Calculations on trigonal Sc2HfRu3 intermetallic (space group #164) with HSE06 yield a density of states within about 0.4 eV of the Fermi level of 0.430 states/eV per atom. With LDA, we obtain for tetragonal ScPdAg intermetallic (space group #107) a density of states within about 0.4 eV of the Fermi level of 0.545 states/eV per atom. With r2SCAN+D3(BJ)+SOC, we obtain for monoclinic HfPd5Cu2 intermetallic (space group #12) a density of states within about 0.4 eV of the Fermi level of 0.256 states/eV per atom. Calculations on a neutral Ge vacancy in Ti3Nb2Ge3 (space group P63/mcm) (32-atom cell) with HSE06 yield a density of states within about 0.4 eV of the Fermi level of 0.509 states/eV per atom. Calculations on silver-site indium (11-fold site) in monoclinic La2Ag3Cu2 intermetallic (space group #12) (1-in-12 replacement) with PBEsol yield a density of states within about 0.4 eV of the Fermi level of 0.599 states/eV per atom. With LDA, we obtain for Sb substituting for V in TaWV2Se8 (space group Imm2) (1 in 4) a density of states within about 0.4 eV of the Fermi level of 0.627 states/eV per atom, a net spin moment of the cell of 0.003 μB and a largest spin moment on one atom of 0.002 μB. With PBEsol, we obtain for neutral interstitial silver in triclinic Sr3NiAg intermetallic (space group #2) (30-atom supercell) a density of states within about 0.4 eV of the Fermi level of 0.821 states/eV per atom. With r²SCAN, we obtain for trigonal hafnium zirconium molybdenum nitride HfZr4MoN6 (space group #156) a density of states within about 0.4 eV of the Fermi level of 0.395 states/eV per atom. With BEEF-vdW, we obtain for sulfur-site selenium (5-fold site) in orthorhombic rubidium uranium copper sulfide RbUCuS3 (space group #63) (1-in-18 replacement) a density of states within about 0.4 eV of the Fermi level of 0.642 states/eV per atom, a spin polarisation near the Fermi level of 99.63 %, a net spin moment of the cell of 12 μB and a largest spin moment on one atom of 2.065 μB. Calculations on triclinic Mg9AlPd4Cu2 intermetallic (space group #1) (long dopant–dopant distance) with HISS yield a density of states within about 0.4 eV of the Fermi level of 0.281 states/eV per atom. With PBEsol, we obtain for a neutral Sr vacancy in SrPtAl2 (space group R-3m) (32-atom cell) a density of states within about 0.4 eV of the Fermi level of 0.517 states/eV per atom. Calculations on Pt3Au (space group R-3m) with r²SCAN yield a density of states within about 0.4 eV of the Fermi level of 1.111 states/eV per atom. Calculations on a neutral Nb vacancy in Ti3Nb2Al2C3 (space group R-3m) (40-atom cell) with LDA yield a density of states within about 0.4 eV of the Fermi level of 0.429 states/eV per atom. Calculations on monoclinic SrNiSn2 intermetallic (space group #11) with HSE06 yield a density of states within about 0.4 eV of the Fermi level of 0.386 states/eV per atom. With LDA, we obtain for monoclinic SnGe5C2 (space group #8) a density of states within about 0.4 eV of the Fermi level of 0.052 states/eV per atom. With HSE06, we obtain for zinc-site tin in hexagonal Mg3PtPd2Zn3 intermetallic (space group #189) (1-in-9 replacement) a density of states within about 0.4 eV of the Fermi level of 0.295 states/eV per atom. Calculations on monoclinic Hf2Ti2GeSi7 (space group #5) with PBEsol yield a density of states within about 0.4 eV of the Fermi level of 0.347 states/eV per atom. Calculations on hexagonal Sr5Al6 intermetallic (space group #187) with r2SCAN+SOC yield a density of states within about 0.4 eV of the Fermi level of 0.546 states/eV per atom. With r²SCAN, we obtain for NbWV2S8 (space group Imm2) a density of states within about 0.4 eV of the Fermi level of 0.325 states/eV per atom, a spin polarisation near the Fermi level of -8.70 % and a largest spin moment on one atom of 0.991 μB. Calculations on tetragonal HfTiIr4Zn2 intermetallic (space group #123) with WC (remark: doubtful) yield a density of states within about 0.4 eV of the Fermi level of 0.218 states/eV per atom. In the lab, NbCo2Al (Fm-3m) shows an ordered moment of 0.67 μB (for Co). With rVV10, we obtain for Heusler NbCo2Al a density of states within about 0.4 eV of the Fermi level of 0.444 states/eV per atom and a largest spin moment on one atom of 1.012 μB. With r²SCAN, we obtain for a neutral vacancy on the chromium sublattice in tetragonal CrFe2Ni9 intermetallic (space group #123) (48-atom supercell) a density of states within about 0.4 eV of the Fermi level of 0.695 states/eV per atom, a spin polarisation near the Fermi level of -17.01 %, a net spin moment of the cell of 56.55 μB and a largest spin moment on one atom of 3.222 μB. Calculations on hexagonal HfIrIn intermetallic (space group #189) with PBEsol yield a density of states within about 0.4 eV of the Fermi level of 0.462 states/eV per atom. Calculations on yttrium-site lanthanum in tetragonal yttrium aluminum germanide YAlGe (space group #139) (1-in-10 replacement) with r²SCAN yield a density of states within about 0.4 eV of the Fermi level of 0.404 states/eV per atom. With HSE06, we obtain for a neutral vacancy on the gallium sublattice in orthorhombic rhodium gallium germanide Rh5Ga2Ge (space group #55) (32-atom supercell) a density of states within about 0.4 eV of the Fermi level of 0.423 states/eV per atom. Calculations on InGaSbBi (space group I212121) with r²SCAN yield a density of states within about 0.4 eV of the Fermi level of 0.061 states/eV per atom and an energy of mixing from In2SbBi and Ga2SbBi in the I-42d structure of 16.40 meV/atom. With HSE06, we obtain for scandium-site titanium in cubic LaScZn4 intermetallic (space group #216) (1-in-4 replacement) a density of states within about 0.4 eV of the Fermi level of 0.460 states/eV per atom, a spin polarisation near the Fermi level of 5.82 %, a net spin moment of the cell of 3.364 μB and a largest spin moment on one atom of 2.055 μB. Calculations on nitrogen-site oxygen in trigonal titanium tantalum nitride TiTaN (space group #156) (1-in-9 replacement) with HSE06 yield a density of states within about 0.4 eV of the Fermi level of 0.259 states/eV per atom. Experimentally, Mn5O8 (C2/m) has an ordered moment of 3.8 μB (for Mn, 9 K, neutron powder diffraction). With MS-PBEl, we obtain for rhombohedral manganese oxide Mn5O8 (space group #166) a density of states within about 0.4 eV of the Fermi level of 0.283 states/eV per atom, a spin polarisation near the Fermi level of -35.90 % and a largest spin moment on one atom of 3.897 μB. Calculations on a neutral vacancy on the titanium sublattice (14-fold site) in tetragonal titanium gallium silicide Ti5GaSi2 (space group #140) (32-atom supercell) with HSE06 yield a density of states within about 0.4 eV of the Fermi level of 0.697 states/eV per atom. With HSE06, we obtain for trigonal MgScPt intermetallic (space group #157) a density of states within about 0.4 eV of the Fermi level of 0.562 states/eV per atom. With r2SCAN+D3(BJ)-ATM, we obtain for a neutral Al vacancy in Sc4PdZnAl2 (space group R-3m) (32-atom cell) a density of states within about 0.4 eV of the Fermi level of 0.639 states/eV per atom.